Ge1 Si2 Ti6 in P-62m, No. 189 was studied in DFT-HSE06, where its volume per atom equals 16 Å³/atom.

Within PET-OMat-S (machine-learned potential), Li3 O4 U1 in I4/mmm, No. 139 (ε = +3% along [100], all other strain components zero) (remark: without LO-TO splitting) is found to have a maximum zone-center phonon frequency (no LO-TO splitting) of 597 cm-1.

PtPd3Ge2Si2 in Amm2 was studied in DFT-PBEsol, where its B0 equals 164 GPa.

Within DFT-HSE06, TiNb2N3 in P63mc is found to have a density of states N(E) averaged over approximately EF ± 0.4 eV of 0.461 states/eV per atom.

Au2 Cs2 K1 P2 Rb1 in Pm, No. 6 (pressurized to 2 GPa) was studied in DFT-PBEsol, where its lowest ω_opt(Γ) (< 0 if imaginary) equals 43.57 cm-1.

Within rVV10, 2H-tungsten(IV) selenide in P63/mmc, No. 194 is found to have a lowest ω_opt(Γ) (< 0 if imaginary) of 20.92 cm-1, an average κL at room temperature of 30.71 W/(m·K), a κph(300 K) perpendicular to the c axis of 44.60 W/(m·K) and a directionally averaged lattice thermal conductivity at room temperature without isotope scattering of 32.82 W/(m·K). As measured, WSe2 (P63/mmc) has a thermal conductivity of 40 W/(m K) (in the basal plane, 295 K, time-domain thermoreflectance).

Within SCAN, HgScAu2Si2 in P-6m2 (remark: doubtful: it includes the strain energy of another functional's geometry) is found to have a ΔEf of -0.4 eV/atom.

Within DFT (LDA), Bi1 Ca1 Cl1 O2 in P21/m, No. 11 is found to have a volume per atom of 19 Å³/atom.